Simulation summary

| formula | symmetry | system | theory | result | experimental value |
|---|---|---|---|---|---|
| cubic lead | Im-3m | - | GGA-PBE | density of states within about 0.2 eV of the Fermi level 0.571 states/eV per atom; mean Fermi velocity 13.66 10⁵ m/s | - |
| hexagonal MoTiSiC | P6$_3$mc | - | GGA-PBEsol | density of states within about 0.2 eV of the Fermi level 0.381 states/eV per atom; shear modulus (Hill average) 121.8 GPa; Young's modulus (Hill average) 306.2 GPa; elastic constant C11 324.6 GPa; elastic constant C12 132.9 GPa; elastic constant C13 161.4 GPa | - |
| CaPd2Si2 | I4/mmm | on the lattice of SrPd2Si2 | GGA-PBEsol | density of states within about 0.2 eV of the Fermi level 0.518 states/eV per atom | - |
| 3C-silver | - | P = 9 GPa | GGA-PBE | density of states within about 0.2 eV of the Fermi level 0.260 states/eV per atom; mean Fermi velocity 14.26 10⁵ m/s; shear modulus (Hill average) 39.84 GPa; Young's modulus (Hill average) 109.2 GPa; elastic constant C11 168.0 GPa; elastic constant C12 127.1 GPa | Ag (Fm-3m) at ambient pressure: shear modulus 29.5 GPa, Young's modulus 75.8 GPa (298 K), C12 93.67 GPa (300 K, adiabatic); Ag (fcc, Fm-3m) at ambient pressure: C11 122.2 GPa (single crystal, 298 K) |